As measured, NiWO4 (P2/c) has a formation enthalpy of -1127 kJ/mol. r2SCAN+U gives wolframite NiWO4 a formation energy of -1.94 eV per atom.